Calculated properties

PBEsol gives AlTaO4 (Pbcn) (-1.6% biaxial strain in the (010) plane) a unit-cell edge length a of 4.400 Å, a cell parameter along the b axis of 11.44 Å, a unit-cell parameter c of 4.687 Å, a crystallographic density D_x of 7.652 g/cc, a nearest-neighbor distance averaged over all atoms of 1.874 Å and a minimum first-shell distance around Al of 1.854 Å. Experimentally, AlTaO4 (Pbcn) has a = 4.473, b = 11.308, c = 4.775 Å (diffraction, on the paper's own axes). Experimentally, unstrained AlTaO4 (alumotantite, Pbcn) has a density of 7.47 g/cm³.

r2SCAN predicts that Pb2HfSnO6 (P4/mmm) (at 20 GPa) has a unit-cell edge length a of 3.985 Å, a unit-cell parameter c of 7.921 Å, a crystallographic density D_x of 10.66 g/cc, a nearest-neighbor distance averaged over all atoms of 2.146 Å, a minimum first-shell distance around Hf of 1.993 Å and a maximum distance from Hf to its first-shell neighbors of 1.995 Å.

PBEsol predicts that tetragonal Pb4C3Ge (P-4m2) ((001) plane strained biaxially by -1.5%) has a unit-cell edge length a of 3.782 Å, a unit-cell parameter c of 11.87 Å, a crystallographic density D_x of 9.174 g/cc, a nearest-neighbor distance averaged over all atoms of 2.357 Å, a minimum first-shell distance around Ge of 2.727 Å and a maximum distance from Ge to its first-shell neighbors of 2.727 Å.

PBE gives monoclinic Zr6CN5 (C2/m) ((010) plane strained biaxially by +0.5%) a unit-cell edge length a of 10.37 Å, a cell parameter along the b axis of 4.607 Å, a unit-cell parameter c of 6.562 Å, a crystallographic density D_x of 7.027 g/cc, a nearest-neighbor distance averaged over all atoms of 2.301 Å and a minimum first-shell distance around C of 2.294 Å.

PBEsol predicts that O3-sodium cobalt oxide has a unit-cell edge length a of 2.890 Å, a unit-cell parameter c of 15.38 Å, a crystallographic density D_x of 5.100 g/cc and a nearest-neighbor distance averaged over all atoms of 2.023 Å. Measurements on NaCoO2 (R-3m) find a = 2.886, c = 15.587 Å (O3-type layered, 300 K, hexagonal setting, synchrotron powder XRD).

PBEsol predicts that Pb2HfNbO6 (P4/mmm) (-0.5% uniaxial strain along [001]) has a unit-cell edge length a of 4.084 Å, a unit-cell parameter c of 8.128 Å, a crystallographic density D_x of 9.578 g/cc, a nearest-neighbor distance averaged over all atoms of 2.193 Å, a minimum first-shell distance around O of 1.993 Å and a maximum distance from O to its first-shell neighbors of 2.071 Å.

PBE+U gives orthorhombic EuPtCl4 (europium platinum chloride) (Pbcn) a unit-cell edge length a of 6.871 Å, a cell parameter along the b axis of 12.41 Å and a unit-cell parameter c of 7.287 Å.

PBE+U gives orthorhombic CsK2CrO3 (cesium potassium chromium oxide) (Cmcm) a unit-cell edge length a of 11.77 Å, a cell parameter along the b axis of 7.100 Å and a unit-cell parameter c of 6.873 Å.

PBEsol gives tetragonal Ba2FeMoSe6 (barium iron molybdenum selenide) (I4/m) (at a pressure of 1.5 GPa) (remark: doubtful) a unit-cell edge length a of 6.425 Å, a unit-cell parameter c of 11.57 Å, a crystallographic density D_x of 6.260 g/cc, a nearest-neighbor distance averaged over all atoms of 2.598 Å, a minimum first-shell distance around Se of 2.342 Å and a maximum distance from Se to its first-shell neighbors of 2.673 Å.

PBEsol gives tetragonal HfSn2O6 (hafnium tin oxide) (I4/mmm) a unit-cell edge length a of 3.585 Å, a unit-cell parameter c of 15.21 Å, a crystallographic density D_x of 8.701 g/cc and a nearest-neighbor distance averaged over all atoms of 2.192 Å.

PBEsol gives B20 ruthenium monosilicide a unit-cell edge length a of 4.690 Å, a crystallographic density D_x of 8.316 g/cc and a nearest-neighbor distance averaged over all atoms of 2.380 Å. In the lab, it shows a = 4.701 Å (powder) and a density of 8.3 g/cm³ (cubic, T^4).

PBE predicts that cubic ordered Hf0.75Ti0.25O2 (P-43m) has a unit-cell edge length a of 5.069 Å, a crystallographic density D_x of 9.067 g/cc and a nearest-neighbor distance averaged over all atoms of 2.004 Å.